Simulation summary

| Formula | Symmetry | Case | observed | Method | Result |
|---|---|---|---|---|---|
| Rb2SrCd2S4 | C2/m | - | - | r2SCAN | cell parameter a 16.24 Å; unit-cell edge length b 4.267 Å; unit-cell parameter c 7.997 Å; crystal density 3.895 g/cm³; avg. NN distance rNN 2.777 Å; lattice parameter β (conventional cell) 109.7 degrees |
| SrPbHf2O6 | Imm2 | -2% uniaxial strain along [001] | - | r2SCAN | cell parameter a 5.850 Å; unit-cell edge length b 8.186 Å; unit-cell parameter c 5.722 Å; crystal density 9.062 g/cm³; avg. NN distance rNN 2.165 Å; shortest Pb–X distance (X in the first shell) 2.573 Å |
| YPd2Cd | P63/mmc | at 9 GPa | - | r2SCAN | cell parameter a 4.480 Å; unit-cell parameter c 8.571 Å; crystal density 9.233 g/cm³; avg. NN distance rNN 2.746 Å; average nearest-neighbor distance at the 6-coordinate Cd site 2.695 Å |
| Sc3RuPt2 | C2/m | - | - | r2SCAN | cell parameter a 8.128 Å; unit-cell edge length b 4.493 Å; unit-cell parameter c 5.629 Å; crystal density 10.13 g/cm³; avg. NN distance rNN 2.774 Å; average distance from Ru to its 8 nearest neighbors 2.807 Å |
| TiWS2Te2 | P-6m2 | ε_[11-20] = +1%, uniaxial | - | r2SCAN+rVV10 | cell parameter a 3.439 Å; unit-cell parameter c 13.06 Å; crystal density 6.796 g/cm³; avg. NN distance rNN 2.591 Å; shortest Te–X distance (X in the first shell) 2.708 Å; maximum first-shell Te–neighbour separation r_max 2.715 Å |
| La2AgCu | P4/mmm | - | - | r2SCAN | cell parameter a 3.727 Å; unit-cell parameter c 7.453 Å; crystal density 7.207 g/cm³; avg. NN distance rNN 3.190 Å |
| LaNi2As2 | Fmmm | - | - | r2SCAN | cell parameter a 5.827 Å; unit-cell edge length b 5.830 Å; unit-cell parameter c 10.18 Å; crystal density 7.798 g/cm³; avg. NN distance rNN 2.533 Å; average distance from Ni to its 4 nearest neighbors 2.358 Å |
| B3 AlAs | - | - | a = 5.66 Å (zincblende, 291 K), density = 3.76 g/cm³ (zincblende) | PBEsol | cell parameter a 5.681 Å; crystal density 3.691 g/cm³; avg. NN distance rNN 2.460 Å; shortest As–X distance (X in the first shell) 2.460 Å; maximum first-shell As–neighbour separation r_max 2.460 Å |
| Ni6In5Sn | R32 | - | - | r2SCAN | cell parameter a 6.884 Å; unit-cell parameter c 15.14 Å; crystal density 8.379 g/cm³; avg. NN distance rNN 2.559 Å; shortest Sn–X distance (X in the first shell) 2.583 Å; maximum first-shell Sn–neighbour separation r_max 2.583 Å |
| Sr4YSc7O16 | Pm | - | - | r2SCAN | cell parameter a 9.766 Å; unit-cell edge length b 3.215 Å; unit-cell parameter c 11.37 Å; crystal density 4.699 g/cm³; avg. NN distance rNN 2.172 Å; lattice parameter β (conventional cell) 90.47 degrees |
| Ga2Al3P2Sb3 | R3m | - | - | r2SCAN | cell parameter a 4.152 Å; unit-cell parameter c 51.15 Å; crystal density 4.225 g/cm³; avg. NN distance rNN 2.485 Å |
| β-NaFeO2-type ZnGeN2 | - | ε_[100] = +1%, uniaxial | ZnGeN2 (Pna21): a = 5.467, b = 6.446, c = 5.191 Å (powder XRD, on the paper's own axes) | r2SCAN | cell parameter a 5.501 Å; unit-cell edge length b 6.403 Å; unit-cell parameter c 5.180 Å; crystal density 6.044 g/cm³; avg. NN distance rNN 1.901 Å; shortest Zn–X distance (X in the first shell) 2.027 Å |
| Ag2ZnPbTe4 | I-42m | at p = 2 GPa | - | r2SCAN | cell parameter a 6.287 Å; unit-cell parameter c 12.80 Å; crystal density 6.555 g/cm³; avg. NN distance rNN 2.682 Å; shortest Ag–X distance (X in the first shell) 2.724 Å; maximum first-shell Ag–neighbour separation r_max 2.724 Å |
| Zn2SiO4 | I-42m | at p = 12 GPa | Zn2SiO4 (willemite, R-3) at ambient pressure: density = 4 g/cm³ | r2SCAN | cell parameter a 4.593 Å; unit-cell parameter c 7.465 Å; crystal density 4.700 g/cm³; avg. NN distance rNN 1.703 Å; shortest Si–X distance (X in the first shell) 1.616 Å; maximum first-shell Si–neighbour separation r_max 1.616 Å |
| Sc2PbTiO6 | R3 | (0001)-plane biaxial strain: +1.2% | - | r2SCAN | cell parameter a 5.502 Å; unit-cell parameter c 14.43 Å; crystal density 5.806 g/cm³; avg. NN distance rNN 2.049 Å; shortest Ti–X distance (X in the first shell) 1.948 Å; maximum first-shell Ti–neighbour separation r_max 2.058 Å |
| RbK3Zn2As2H2 | Pm | ε_[001] = -2.4%, uniaxial | - | r2SCAN | cell parameter a 7.010 Å; unit-cell edge length b 4.185 Å; unit-cell parameter c 9.394 Å; crystal density 3.096 g/cm³; avg. NN distance rNN 2.337 Å; shortest As–X distance (X in the first shell) 2.414 Å |
| Pb2AlNbO6 | Fm-3m | - | - | r2SCAN | cell parameter a 7.847 Å; crystal density 8.665 g/cm³; avg. NN distance rNN 2.104 Å; shortest Pb–X distance (X in the first shell) 2.774 Å; maximum first-shell Pb–neighbour separation r_max 2.774 Å |
| CdGa2SiN4 | I-42m | at p = 10 GPa | - | r2SCAN | cell parameter a 4.593 Å; unit-cell parameter c 8.378 Å; crystal density 6.314 g/cm³; avg. NN distance rNN 1.836 Å; average nearest-neighbor distance at the 4-coordinate Ga site 1.937 Å |
| Mg3ZnIn2 | P4/mmm | - | - | r2SCAN | cell parameter a 3.150 Å; unit-cell parameter c 12.69 Å; crystal density 4.850 g/cm³; avg. NN distance rNN 3.001 Å |
| Sn4PbS2Se3 | Imm2 | - | - | r2SCAN | cell parameter a 4.186 Å; unit-cell edge length b 5.985 Å; unit-cell parameter c 21.61 Å; crystal density 6.031 g/cm³; avg. NN distance rNN 2.832 Å; shortest Pb–X distance (X in the first shell) 2.934 Å |
| Rb3KI4 | Cmmm | (001)-plane biaxial strain: -2% | - | r2SCAN | cell parameter a 10.16 Å; unit-cell edge length b 14.36 Å; unit-cell parameter c 5.265 Å; crystal density 3.472 g/cm³; avg. NN distance rNN 3.575 Å; shortest K–X distance (X in the first shell) 3.529 Å |
| cubic GaAs | - | - | a = 5.654 Å (zincblende), density = 5.31 g/cm³ (crystalline) | r2SCAN | cell parameter a 5.667 Å; crystal density 5.280 g/cm³; avg. NN distance rNN 2.454 Å; average distance from As to its 4 nearest neighbors 2.454 Å |
| MgPbSnSe3 | P3m1 | - | - | PBEsol | cell parameter a 4.133 Å; unit-cell parameter c 10.21 Å; crystal density 6.459 g/cm³; avg. NN distance rNN 2.882 Å |
| YSeO3F | P2_1/m | ε_[100] = +1.5%, uniaxial | - | r2SCAN | cell parameter a 4.451 Å; unit-cell edge length b 7.007 Å; unit-cell parameter c 6.538 Å; crystal density 3.852 g/cm³; avg. NN distance rNN 1.868 Å; shortest Y–X distance (X in the first shell) 2.216 Å |